Computed values

With PBEsol, we obtain for La2CdZnP2O2 (space group P-4m2) an atomic volume of 18.3 Å³ per atom. Calculations on Fe4SiGe3 (space group Im-3m) with SCAN yield an atomic volume of 11.2 Å³ per atom. With PBEsol, we obtain for Sc4In2O (space group I4/mmm) an atomic volume of 19.9 Å³ per atom. Calculations on W4Cr9 (space group R-3m) with HSEsol yield an atomic volume of 12.4 Å³ per atom. Calculations on TaNb3Ni2Si4 (space group Cm) with PBEsol yield an atomic volume of 13.9 Å³ per atom. Calculations on face-centered cubic Zr with PBEsol yield an atomic volume of 22.2 Å³ per atom. When Zr (Im-3m) is measured, the volume is 23.72 Å³/atom (diffraction). With PET-MAD-S 1.6 (machine-learned potential), we obtain for Ag2IrCu21 (space group P2/m) an atomic volume of 12.1 Å³ per atom. With r2SCAN, we obtain for Zr4FeNiAs2 (space group Pm) an atomic volume of 17.7 Å³ per atom. With PET-OMat-S (machine-learned potential), we obtain for CoPt (space group P2_1/m) an atomic volume of 13.5 Å³ per atom. When CoPt (P4/mmm) is measured, the volume is 13.34 Å³/atom (diffraction). Calculations on Hf3RhCu2 (space group P4/mmm) with r2SCAN yield an atomic volume of 16.9 Å³ per atom. Calculations on PdTl2F6 (space group P-3m1) with PBEsol yield an atomic volume of 15.8 Å³ per atom. With r2SCAN, we obtain for Ca2SnS4 (space group Pbam) an atomic volume of 22.9 Å³ per atom. With r2SCAN, we obtain for BaIr8P4 (space group I4/m) an atomic volume of 16.4 Å³ per atom. Calculations on Ag2PdCoF6 (space group P-1) with r2SCAN yield an atomic volume of 13.1 Å³ per atom. Calculations on Hg8Se3STe4 (space group C2) with Stillinger-Weber (force field) yield an atomic volume of 30.4 Å³ per atom. Calculations on BaAgAl2 (space group C2/m) with r2SCAN yield an atomic volume of 27.1 Å³ per atom. Calculations on LaRu2AlO6 (space group Pmn2_1) with r2SCAN yield an atomic volume of 11.0 Å³ per atom. With PET-OMAD-S (machine-learned potential), we obtain for BaZn2Sb2 (space group P-3m1) an atomic volume of 28.1 Å³ per atom. Calculations on BaAl2Ge2 (space group Fmmm) with optB88-vdW yield an atomic volume of 23.9 Å³ per atom. In the lab, BaAl2Ge2 (I4/mmm) shows a volume of 23.56 Å³/atom (diffraction). Calculations on La3IrPt (space group C2/m) with PBEsol yield an atomic volume of 29.8 Å³ per atom. Calculations on 2H-MoSSe (space group P63mc) with rev-vdW-DF2 yield an atomic volume of 19.1 Å³ per atom. Calculations on Ni3CdO7 (space group R-3) with GAM yield an atomic volume of 12.2 Å³ per atom. With PET-OMat-S (machine-learned potential), we obtain for Pd4Ni4Pt (space group I4/mmm) an atomic volume of 13.5 Å³ per atom. Calculations on Co3Pt4Ni (space group I4/mmm) with EAM (force field) yield an atomic volume of 12.8 Å³ per atom.